DFT results

Task: estimate the DFT (LDA) result for cubic SrZrO₃ in Pm3̄m, No. 221.
Answer: theoretical band gap 3.2 eV

Task: estimate the r²SCAN+rVV10 result for Ta₃W₂C₅ in R3̄m, No. 166 (P = 4 GPa).
Answer: theoretical band gap 0.0 eV

Task: estimate the DFT-PBEsol result for Ga₃P₂As in P3m1, No. 156 (+3% shear, axes [112̄0] and [0001]).
Answer: theoretical band gap 1.1 eV

Task: estimate the r²SCAN+D4 result for Ba in Fm-3m.
Answer: theoretical band gap 0.0 eV
Experimentally, Ba (Im-3m) has a band gap of 0 eV (a metal, no gap).